DFT results

formula	space group	case	observed	theory	remark	result
BaTiO3	P63/mmc	-	BaTiO3 (phase II): density = 6.02 g/cm³ (calculated density, as from X-ray cell)	DFT (PBE)	-	D_calc 5.109 g/cm³; average nearest-neighbor distance ⟨dNN⟩ 2.172 angstrom; unit-cell parameter a 5.859 angstrom; cell length c 5.099 angstrom; mean distance d_avg of the 2 nearest atoms from the O site 1.982 angstrom
TiWN₂	P4/mmm, #123	-	-	DFT (PBE)	-	formation energy from the elements -0.76 eV per atom
Mn₂Sb (dimanganese antimonide)	P4/nmm, #129	moments aligned ferromagnetically	Mn2Sb (Cu2Sb (C38) type, P4/nmm): saturation moment per atom = 0.624 μB (extrapolated to 0 K, magnetization)	DFT (PBE)	-	total magnetic moment per atom 1.69 μB/atom
BeZn₂	Amm2, #38	-	-	DFT (PBE)	-	formation energy from the elements 0.17 eV per atom
Ag5Pb2O6	P-31m	-0.5% biaxial strain in the (11-20) plane	unstrained Ag5Pb2O6 (P-31m): a = 5.941, c = 6.435 Å (diffraction)	DFT (PBE)	-	unit-cell parameter a 6.043 angstrom; cell length c 6.470 angstrom; D_calc 8.472 g/cm³; average nearest-neighbor distance ⟨dNN⟩ 2.179 angstrom; shortest Pb nearest-neighbour distance 2.277 angstrom; distance from Pb to its farthest first-shell neighbor 2.282 angstrom
HfTi₃C₃N	R3m, #160	(0001)-plane biaxial strain: -0.5%	-	LAK	-	density of states within about 0.2 eV of the Fermi energy 0.157 states/eV per atom
Ta₂O₅ (tantalum(V) oxide)	I4/mmm, #139	-	Ta2O5 (phase not stated): formation enthalpy = -2050 kJ/mol (298 K)	DFT (LDA)	-	formation energy from the elements -3.04 eV per atom
MnIrSi	Pnma	-	ordered moment = 3.8 μB (for Mn, non-collinear cycloidal magnetic structure, neutron scattering)	LDA (VWN)	-	density of states within about 0.4 eV of the Fermi energy 0.625 states/eV per atom; spin polarization near EF -18.54 %; maximum atom-resolved spin moment 3.101 μB
EuCo₉Sn₂	I4₁/amd, #141	-	-	PBE+U	-	total magnetic moment per atom 0.37 μB/atom
SnWO₅	Pm, #6	biaxially strained by +2.25% in the (010) plane, cell otherwise fixed	-	DFT (PBE)	doubtful	hole effective mass mh* harmonically averaged over directions 2.089 m_0
Zr₂W₃Ti₃Si₈	Pmm2, #25	uniaxial [001] strain of +1.5%, laterally clamped	-	DFT (PBE)	-	average nearest-neighbor distance ⟨dNN⟩ 2.629 angstrom; shortest Si nearest-neighbour distance 2.598 angstrom; distance from Si to its farthest first-shell neighbor 3.135 angstrom
PdNi	R-3m, #166	-	-	DFT (PBEsol)	-	V/N 12.7 Å^3/atom